DFT results

WMo in Ama2; WC (remark: doubtful); near-Fermi-level density of states (DOS, window half-width ≈ 0.2 eV): 0.433 states/eV per atom
Ca2Si2AsP2Cl3 in Cm; DFT (PBEsol); density ρ: 2.632 g/cm^3; average distance from each atom to its closest neighbor: 2.397 Å; a-axis lattice constant: 18.38 Å; b-axis length: 3.980 Å; c: 6.639 Å; angle β between the conventional lattice vectors a and c: 99.50 degrees
ZnIn2S2Se2 in Cmm2; DFT-LDA; hole conductivity effective mass (directional harmonic mean): 0.289 m_e; Hill shear modulus: 22.92 GPa; Young's modulus E in the Hill approximation: 58.92 GPa; ν (Hill average): 0.285; polycrystalline longitudinal sound velocity: 3.873 km s⁻¹
Co3NiSi8 in Pmmm, +1% axial strain in the [001] direction; DFT (PBE); volume: 12.9 Å³/atom
Sn2ZrTiO6 in P4/mmm, at the lattice parameters of Pb2ZrTiO6; SevenNet-l3i5 (machine-learned potential); lowest zone-center optical phonon frequency (negative if imaginary): -265.3 cm⁻¹
SrPbCrNbO6 in F-43m; DFT (PBE); a-axis lattice constant: 7.966 Å; density ρ: 7.040 g/cm^3; average distance from each atom to its closest neighbor: 2.154 Å
L10 NiFe in P4/mmm, +2.4% biaxial strain in the (001) plane, other dimensions held; DFT (PBEsol); magnetization M: 1.64 μB per atom; vs lab value: unstrained Fe0.5Ni0.5 (alloy, Fm-3m): saturation moment per atom 1.56 μB (single crystal, 300 K, disordered, volume magnetization)
Zr3Ti2O10 in C2/m; DFT (PBEsol); calculated bandgap: 2.33 eV
H2ZrTeO6 in R-3, at 8 GPa; HSE06@PBE; calculated bandgap: 4.85 eV
FeVO4-II, +2.25% shear, axes [010] and [001]; DFT (PBEsol); largest on-site spin moment: 3.850 Bohr magnetons; energy difference ΔE with respect to the unstrained lattice: 1.164 meV atom⁻¹; shearing stress: 1.408 GPa; vs lab value: unstrained FeVO4 (P-1): ordered moment 4.51 μB (for Fe, the largest of three sites, along the ellipse's major axis, at 2 K, by neutron diffraction)
Pb5CdTe6 in C2/m, +2% axial strain in the [100] direction; HSE06@PBE; calculated Eg^dir: 1.353 eV
Hf6ZrN7 in C2/m, under biaxial strain of +2.4% in the (001) plane; LAK; near-Fermi-level density of states (DOS, window half-width ≈ 0.4 eV): 0.312 states/eV per atom
β-Si3N4 in P6_3/m, -0.5% axial strain in the [0001] direction; DFT-LDA; average electron effective mass: 0.49 m_e; vs lab value: Si3N4 (amorphous): electron mass 0.5 m_e (film, approximate value)
SbPbS2 in P63/mmc; PET-OMAD-S (machine-learned potential); volume: 26.2 Å³/atom
Ir2Pd in I4/mmm; DFT (PBE) (remark: without LO-TO splitting); highest optical phonon frequency at Γ: 188 cm⁻¹
Au2Pb in Fd-3m, +2% biaxial strain in the (001) plane; DFT (r2SCAN) (remark: without LO-TO splitting); highest optical phonon frequency at Γ: 169 cm⁻¹
Ni3Fe in I4/mmm, under biaxial strain of +1.2% in the (001) plane; DFT (PBEsol); calculated bandgap: 0.00 eV
NdOBr in Cmme, +0.75% uniaxial strain along [100]; MACE-MPA-0 (machine-learned potential); energy difference ΔE with respect to the unstrained lattice: 0.378 meV atom⁻¹; longitudinal stress in uniaxial tension (+) or compression (−): 0.782 GPa
Ti2NbAlC2 in P3m1, at 3 GPa; DFT (PBE); near-Fermi-level density of states (DOS, window half-width ≈ 0.4 eV): 0.329 states/eV per atom
RbGaCuAs2 in P-4m2, under 6 GPa; DFT-LDA; volume: 22.4 Å³/atom
LaBiO3 in R3c, -1% uniaxial strain along [0001]; DFT (PBEsol); energy difference ΔE with respect to the unstrained lattice: 0.347 meV atom⁻¹; longitudinal stress in uniaxial tension (+) or compression (−): -0.450 GPa
Ti3CoPd2Ge3 in Amm2; PET-OMat-S (machine-learned potential) (remark: without LO-TO splitting); highest optical phonon frequency at Γ: 277 cm⁻¹
Ti2N2O in Cmc2_1, -1% axial strain in the [100] direction; DFT (PBEsol); a-axis lattice constant: 9.924 Å; b-axis length: 6.016 Å; c: 5.443 Å; density ρ: 2.856 g/cm^3; average distance from each atom to its closest neighbor: 1.841 Å; d_min(Ti–first shell): 1.807 Å
GeC5 in P3m1; DFT-LDA; volume: 7.4 Å³/atom